First-principles data

wurtzite mercuric telluride, +0.75% (11-20) biaxial strain
functional: PET-MAD-S 1.6+D3(BJ) (machine-learned potential)
volume per atom: 35.2 Å³/atom
expt.: unstrained HgTe (F-43m): volume = 33.85 Å³/atom (diffraction)

TiSi2O6 (space group C2), +2% biaxial strain in the (100) plane
functional: r²SCAN
volume per atom: 14.8 Å³/atom